Calculated properties

HgZn5S3Se3 (space group P3m1) was studied in MACE-MPA-0+D3(BJ) (machine-learned potential), where its bulk elastic modulus equals 66 GPa.
ordered AgBr0.25Cl0.75 (space group Pm-3m) was studied in PET-OMAD-S (machine-learned potential), where its bulk elastic modulus equals 55 GPa.
Within SevenNet-0 (machine-learned potential), Sc3Lu5Te (space group P-62m) is found to have a bulk elastic modulus of 57 GPa.
Within GFN1-xTB (tight binding), aluminum arsenide (AlAs) is found to have a bulk elastic modulus of 67 GPa. In experiments on AlAs (F-43m), the bulk modulus is 74 GPa (X-ray diffraction in a diamond anvil cell).
Within PET-MAD-S 1.6 (machine-learned potential), Cd3Os4Si3 (space group C2/m) is found to have a bulk elastic modulus of 179 GPa.
VTi2C2N (space group I4mm) was studied in PET-MAD-S 1.6 (machine-learned potential), where its bulk elastic modulus equals 250 GPa.
Ta8N5 (space group P4/mmm) was studied in PET-MAD-S 1.6 (machine-learned potential), where its bulk elastic modulus equals 255 GPa.
ordered InSb0.25P0.75 (space group P-43m) was studied in DFT (PBE), where its bulk elastic modulus equals 52 GPa.